Computed values

* CsYHgSe3 (space group Cmcm): HSE06+D3 volume 29.6 Å³/atom; vs measured: volume 30.65 Å³/atom (153 K, diffraction)
* Rh2FeSn (space group I4/mmm): PBE formation energy -0.28 eV/atom
* Pb5S2I6 (space group C2/m): PBEsol lattice constant a 14.316 Å, lattice constant b 4.407 Å, lattice constant c 14.557 Å, cell angle β 98.19 degrees; vs measured: a = 14.338, b = 4.437, c = 14.552 Å (single crystal, single-crystal X-ray diffraction, on the paper's own axes)
* stannite Cu2ZnGeSe4 (space group I-42m): vdW-DF2 lattice constant a 5.848 Å, lattice constant c 11.713 Å; vs measured: a = 5.61 Å (reported as stannite, Cu/Zn disorder likely, X-ray diffraction)
* cristobalite-type boron orthophosphate (space group I-4), geometry: r2SCAN: HSE06 (remark: on the structure from r²SCAN, of the electrons alone, at long wavelengths) refractive index 1.58, birefringence 0.00603; vs measured: refractive index 1.597 (high-cristobalite type, at 589 nm, mean index), size of the birefringence 0.0052 (at 1014 nm)
* L12 CoPt3: AM05 formation energy -0.05 eV/atom
* CdSb-type zinc monoarsenide: HSEsol computed band gap 0.87 eV; vs measured: band gap 0.9 eV (diffuse reflectance)
* D022 titanium trialuminide: r2SCAN cohesive energy 4.30 eV per atom
* LuSi (space group Cmcm), on the r2SCAN structure: RPA formation energy -0.69 eV/atom
* KCu3S2 (space group C2/m): HSE06 computed band gap 1.50 eV; vs measured: band gap 1.46 eV (powder, UV-vis absorption)
* vulcanite cupric telluride: r2SCAN formation energy -0.08 eV/atom; vs measured: formation enthalpy -6 kcal/mol (298 K)
* eitelite Na2Mg(CO3)2: vdW-DF-cx formation energy -1.97 eV/atom
* clathrate-I Ba4Au3Ge20: r2SCAN formation energy -0.37 eV/atom
* chalcopyrite copper indium selenide: PBE+D3 lattice constant a 5.788 Å, lattice constant c 11.652 Å; vs measured: a = 5.785, c = 11.57 Å (chalcopyrite, 298 K)
* C15 LuRh2 (space group Fd-3m): optB88-vdW lattice constant a 7.456 Å; vs measured: a = 7.416 Å (diffraction)
* NaB15 (space group Imma): HSEsol formation energy -0.05 eV/atom